First-principles data

When Na2CN2 (C2/m) is calculated with r²SCAN, the volume is 13.1 Å3/atom. When rhombohedral GeTe3I2 (R-3m, rhombohedral) is calculated with rev-vdW-DF2, the volume is 35.4 Å3/atom. We ran r²SCAN on C15 HfZn2 and found that its volume is 16.1 Å3/atom. In the lab, HfZn2 (Fd-3m) shows a volume of 16.34 Å³/atom (diffraction). We ran r²SCAN on trigonal ordered Cd0.5Zn0.5CO3 (P-3, trigonal) and found that its volume is 10.4 Å3/atom.